formula & symmetry & system & functional & atomic volume [A^3/atom] & experimental value \\
\hline
W3N & P6322 & - & MACE-MPA-0 (machine-learned potential) & 13.6 & - \\
Sc2SSe2 & Immm & - & MACE-MPA-0 (machine-learned potential) & 23.4 & - \\
AgCu$_{2}$SbTe$_{4}$ & I$\bar{4}$2m & +1.5% (110) biaxial strain & hybrid DFT (HSE06) & 30.4 & - \\
Rb$_{2}$In$_{2}$PbSn & P4mm & - & DFT-LDA & 33.9 & - \\
PoO2 & Fm-3m & - & SOGGA & 13.3 & volume 14.93 Å³/atom (diffraction) \\
AgCl₆Na₂Tl & R3 & - & HISS & 25.3 & - \\
L12 Pt$_{3}$Ga & Pm$\bar{3}$m & - & PET-MAD-S 1.6 (machine-learned potential) & 14.9 & Pt3Ga (P4/mbm): volume 14.76 Å³/atom (diffraction) \\
In2Ga2PSb3 & P3m1 & +1.6% uniaxial strain along [0001] & r²SCAN+rVV10 & 29.6 & - \\
Y$_{3}$PdAg$_{2}$ & P4/mmm & under 0.5 GPa & DFT (r2SCAN) & 22.9 & - \\
Li$_{3}$CuCl$_{4}$ & R3m & - & DFT (r2SCAN) & 20.0 & - \\
TiTaW2Si2 & Fmm2 & - & hybrid DFT (HSE06) & 14.8 & - \\
InGaAl₂P₄ & I4̄, no. 82 & - & hybrid DFT (HSE06) & 21.7 & - \\
Al$_{3}$GaC$_{2}$O$_{2}$ & Fmm2 & +1.6% uniaxial strain parallel to [010] & PET-OMAD-S (machine-learned potential) & 11.4 & - \\
ZnInSn & P4/nmm & - & rev-vdW-DF2 & 24.7 & - \\
Y$_{3}$AsS$_{2}$ & P$\bar{3}$m1 & - & hybrid DFT (HSE06) & 22.1 & - \\
Pd4Ag4AlGa & Cmmm & - & DFT (PBEsol) & 15.2 & - \\
RbK2LaCl6 & R3 & +4.5% uniaxial strain along [0001] & DFT (PBEsol) & 35.8 & - \\
ZrN & P-62m & - & DFT (r2SCAN) & 13.2 & ZrN (Fm-3m): volume 11.99 Å³/atom (diffraction) \\
Cr$_{3}$N & P6$_{3}$22 & -3% (0001) biaxial strain & DFT (PBEsol) & 9.6 & - \\
epsilon-Ti$_{2}$N & P4$_{2}$/mnm & - & SG4 & 12.0 & volume 12.37 Å³/atom (diffraction) \\
Mg$_{3}$Zn$_{3}$S$_{2}$Te$_{4}$ & P3m1 & - & HISS & 27.4 & - \\
Sc$_{2}$GaAlN$_{4}$ & C2/m & under 4 GPa & DFT (r2SCAN) & 10.0 & - \\
cubic TiS$_{2}$ & Fd$\bar{3}$m & -0.75% (110) biaxial strain & DFT (PBEsol) & 18.3 & unstrained TiS2 (C2/m): volume 39.12 Å³/atom (diffraction) \\
PdAuAgCu & P4mm & - & MS-PBEl & 15.0 & - \\
Ta$_{2}$NbAsP$_{2}$ & Cc & - & GAM & 15.4 & - \\
Lu8Si5C & I-4 & - & hybrid DFT (HSE06) & 21.5 & - \\
Ti$_{2}$S & P6$_{3}$/mmc & - & DFT (PBEsol) & 15.5 & Ti2S (Pnnm): volume 14.72 Å³/atom (diffraction) \\
Na$_{2}$HgSnCl$_{6}$ & R3 & - & DFT (r2SCAN) & 26.6 & - \\
Ga2Al3P4As & Imm2 & -1.2% biaxial strain in the (010) plane & DFT-LDA & 20.1 & - \\
Li2MgSnSe4 & P2/m & - & vdW-DF2 & 23.5 & - \\
L12 Pt$_{3}$Sn & - & - & DFT (PBEsol) & 16.1 & volume 16.00 Å³/atom (diffraction) \\
rock-salt YP & Fm-3m & - & BEEF-vdW & 22.8 & volume 22.69 Å³/atom (diffraction) \\